- Rb2AgBr7 (space group I4/mmm): rSCAN (remark: doubtful: it includes the strain energy of another functional's geometry) enthalpy of formation -1.01 eV/atom
- Cu3Bi (space group I4/mmm): hybrid DFT (HSE06) enthalpy of formation 0.15 eV/atom
- Rb2PbF2I4 (space group I4/mmm): SevenNet-l3i5 (machine-learned potential) enthalpy of formation -1.40 eV/atom
- La2RhIn4Pb2 (space group I4/mmm): rev-vdW-DF2 (remark: doubtful: it includes the strain energy of another functional's geometry) enthalpy of formation -0.51 eV/atom
- Sc2SbTe (space group Pmmn): DFT (PBEsol) enthalpy of formation -1.14 eV/atom
- TiFeAs (space group P-62m): PET-OMat-S (machine-learned potential) enthalpy of formation -0.65 eV/atom
- ReMoSe4 (space group Cmmm): r2SCAN+rVV10 (remark: doubtful: it includes the strain energy of another functional's geometry) enthalpy of formation -0.13 eV/atom
- Ir3Mg4 (space group R-3m): PET-OMat-S (machine-learned potential) (remark: doubtful: it relaxed to a cell whose proportions differ from the given one's by over 8%) enthalpy of formation -0.17 eV/atom
- SrPtGe (space group P213): r2SCAN+rVV10 enthalpy of formation -1.00 eV/atom
- Au3Cu3Ga2 (space group Pmmm): WC (remark: doubtful: it includes the strain energy of another functional's geometry) enthalpy of formation -0.11 eV/atom
- ordered Cd0.5Zn0.5Te (space group Pna21): DFT (PBEsol) enthalpy of formation -0.38 eV/atom
- GeSn4S7Se3 (space group P3m1): rev-vdW-DF2 enthalpy of formation -0.40 eV/atom
- Cs2PtIClBr2 (space group Pm): r2SCAN+rVV10 enthalpy of formation -1.49 eV/atom
- Au2HgSnS2Te2 (space group Fmm2): DFT (r2SCAN) enthalpy of formation -0.10 eV/atom
- Hf4NiPd7Pb4 (space group P-43m): DFT (LDA) (remark: doubtful: it includes the strain energy of another functional's geometry) enthalpy of formation -0.45 eV/atom
- K2MnSe2 (space group Ibam): PET-OMat-S (machine-learned potential) (remark: not the ground state) enthalpy of formation -0.96 eV/atom
- Sc2Ir3Sn2 (space group R3m): hybrid DFT (HSE06) enthalpy of formation -0.95 eV/atom
- LaCoGe (space group P4/nmm): DFT (r2SCAN) (remark: doubtful: it relaxed to a cell whose proportions differ from the given one's by over 8%) enthalpy of formation -0.60 eV/atom
- CrCo2Ge Heusler alloy: RPA@PBEsol (remark: doubtful: it includes the strain energy of another functional's geometry) enthalpy of formation -0.08 eV/atom
- ScP (space group P63/mmc): revTPSS enthalpy of formation -1.46 eV/atom [observed: ScP (Fm-3m): formation enthalpy -343 kJ/mol (298 K, Knudsen effusion at 1767-2209 K)]
- Sn3PtNi12 (space group P4/mmm): optPBE-vdW (remark: doubtful: it includes the strain energy of another functional's geometry) enthalpy of formation -0.09 eV/atom
- AgCrRh2 (space group P4/mmm): DFT (r2SCAN) (remark: doubtful: a missing or small moment may come from starting with too little spin, or none) enthalpy of formation 0.11 eV/atom
- SiF2O3S2 (space group P3121): rev-vdW-DF2 enthalpy of formation -1.46 eV/atom
- Ta2Ge (space group I4/mmm): hybrid DFT (HSE06) enthalpy of formation -0.25 eV/atom
- Ru5Ir (space group Amm2): PET-OMat-S (machine-learned potential) enthalpy of formation -0.03 eV/atom
- CsInZnSe2 (space group Cmme): r2SCAN+SOC enthalpy of formation -0.80 eV/atom
- Hf4NiPd7Sn4 (space group P-43m): hybrid DFT (HSE06) enthalpy of formation -0.84 eV/atom
- ScTi3Bi2P2 (space group P-6m2), P3m1-ordered, unlike-pair fraction 28%: hybrid DFT (HSE06) (remark: doubtful: it includes the strain energy of another functional's geometry) enthalpy of formation -0.93 eV/atom
- AgAlZrSe4 (space group I-4): PET-OMAD-S (machine-learned potential) enthalpy of formation -0.72 eV/atom
- orthorhombic Ag3Sn: MACE-MPA-0 (machine-learned potential) enthalpy of formation -0.02 eV/atom [observed: formation enthalpy -18.76 kJ/mol, or -0.04862 eV/atom (298.15 K, solid-state EMF at 327-427 K)]
- RuNi2Al3 (space group P-3m1): r2SCAN+rVV10 enthalpy of formation -0.68 eV/atom
- ordered Hg0.4Cd0.6Se (space group R3m): DFT (r2SCAN) enthalpy of formation -0.55 eV/atom